beryllium silicon nitride (BeSiN<sub>2</sub>) (No. 156) / DFT (r2SCAN) / average volume per atom 7 A^3/atom; vs lab value: BeSiN2 (Pna21): volume = 8.36 Å³/atom (diffraction)
Rb2NiSe3 (Pnma) / DFT (r2SCAN) / mass density 4.31 g cm⁻³ / energy relative to competing phases 4 meV per atom / cohesive energy 3.18 eV per atom
Pd<sub>9</sub>Ni<sub>3</sub>B<sub>2</sub> (No. 164) / DFT (r2SCAN) / E<sub>f</sub> 0.0 eV per atom
BiCuSb<sub>2</sub> (No. 147) / r2SCAN+rVV10 / mass density 7.95 g cm⁻³ / energy relative to competing phases 90 meV per atom / cohesive energy 2.98 eV per atom / electronic density of states at the Fermi level N(E<sub>F</sub>) 0.42 per eV per atom
iron(III) titanate (Fe<sub>2</sub>TiO<sub>5</sub>) (No. 12) / r2SCAN+U / lowest zone-centre optical mode frequency 89 cm^-1
B20 AlPt / DFT (r2SCAN) / magnetization M 0.0 Bohr magnetons per atom
Ir<sub>15</sub>Nb<sub>2</sub>Ta<sub>3</sub> (No. 166) / the RPA on the volume (on r2SCAN's orbitals) / RPA equilibrium volume 14.79 A^3/atom
Ba<sub>3</sub>Li<sub>4</sub>KH<sub>11</sub> (No. 19) / DFT (r2SCAN) / mass density 3.14 g cm⁻³ / energy relative to competing phases 33 meV per atom / cohesive energy 2.59 eV per atom
Ni<sub>3</sub>ZnO<sub>4</sub> (No. 166) / r2SCAN+U / largest atom-resolved magnetic moment 1.67 Bohr magnetons / net magnetization 0.00 T / magnetic energy difference ΔE = E<sub>other</sub> − E<sub>FM</sub> (lowest-energy other order) -75 meV per magnetic atom
Cu<sub>2</sub>NiZr (No. 5) / DFT (r2SCAN) / magnetization M 0.0 Bohr magnetons per atom
RbSc<sub>3</sub>In<sub>3</sub>NO<sub>2</sub>F<sub>20</sub> (No. 6) / DFT (r2SCAN) / B<sub>0</sub> 45 GPa
KCs<sub>5</sub>AsI<sub>3</sub> (No. 129) / DFT (r2SCAN) / mass density 4.24 g cm⁻³ / energy relative to competing phases 27 meV per atom / cohesive energy 2.31 eV per atom
Zn2InN (P21/m) / DFT (r2SCAN) / mass density 6.59 g cm⁻³ / energy relative to competing phases 77 meV per atom / cohesive energy 2.51 eV per atom / electronic density of states at the Fermi level N(E<sub>F</sub>) 0.16 per eV per atom
VRuO<sub>5</sub> (No. 9) / r2SCAN+rVV10 / magnetization M 0.0 Bohr magnetons per atom
Cr<sub>2</sub>BaTe<sub>4</sub> (No. 62) / r2SCAN+rVV10 / largest atom-resolved magnetic moment 3.22 Bohr magnetons / net magnetization 0.00 T / magnetic energy difference ΔE = E<sub>other</sub> − E<sub>FM</sub> (lowest-energy other order) -4 meV per magnetic atom
SrScRhS4 (P21/m) / DFT (r2SCAN) / calculated E<sub>gap</sub> 1.3 eV
Sc<sub>3</sub>In<sub>3</sub>N<sub>2</sub>O<sub>6</sub>F<sub>16</sub> (No. 2) / DFT (r2SCAN) / B<sub>0</sub> 12 GPa
In<sub>4</sub>Fe<sub>3</sub>MnO<sub>12</sub> (No. 59) / r2SCAN+U+rVV10 / largest atom-resolved magnetic moment 3.85 Bohr magnetons / net magnetization 0.00 T / magnetic energy difference ΔE = E<sub>other</sub> − E<sub>FM</sub> (lowest-energy other order) -186 meV per magnetic atom
SnHf<sub>2</sub>O<sub>2</sub> (No. 139), (102) slab / DFT (r2SCAN) / specific surface energy 1.1 J/m2
W<sub>4</sub>SrGe (No. 187) / DFT (r2SCAN) / E<sub>f</sub> 0.6 eV per atom
Cu<sub>2</sub>Mn<sub>3</sub> (No. 139) / DFT (r2SCAN) / B<sub>0</sub> 109 GPa
Ba<sub>4</sub>Sb<sub>2</sub>S (No. 122) / r2SCAN+rVV10 / average volume per atom 38 A^3/atom
NiTi2Te5 (P63/mmc) / r2SCAN+rVV10 / E<sub>f</sub> -0.5 eV per atom
WVB<sub>2</sub> (No. 109) / DFT (r2SCAN) / average volume per atom 10 A^3/atom
Hf<sub>5</sub>C<sub>2</sub> (No. 194) / DFT (r2SCAN) / average volume per atom 17 A^3/atom
Ca2Fe6O11 (R-3m) / r2SCAN, by a search for non-collinear orders / net magnetisation with non-collinear spins allowed 0.00 μB per formula unit
Fe<sub>3</sub>AgS<sub>5</sub> (No. 4) / hybrid DFT (HSE06) / calculated E<sub>gap</sub> 1.6 eV
ZrMg<sub>2</sub>O<sub>3</sub> (No. 119) / DFT (r2SCAN) (remark: the magnetic order is undecided) / largest atom-resolved magnetic moment 0.15 Bohr magnetons / net magnetization 0.07 T / abs(P(E<sub>F</sub>)) 8 % / magnetic energy difference ΔE = E<sub>other</sub> − E<sub>FM</sub> (lowest-energy other order) 0.0 meV per magnetic atom
NaBeSb (P4/nmm) / DFT (r2SCAN) / magnetization M 0.0 Bohr magnetons per atom
Pt<sub>2</sub>Ca<sub>2</sub>O<sub>5</sub> (No. 14) / DFT (r2SCAN) / E<sub>f</sub> -1.8 eV per atom
BeCu<sub>3</sub>O<sub>4</sub> (No. 131) / r2SCANh / calculated E<sub>g</sub> (direct) 1.84 eV / mass density 5.69 g cm⁻³ / energy relative to competing phases 19 meV per atom
Rh<sub>5</sub>AlFeCu<sub>5</sub>O<sub>13</sub> (No. 156) / r2SCAN+U / shear modulus μ 51 GPa / Young's modulus E 141 GPa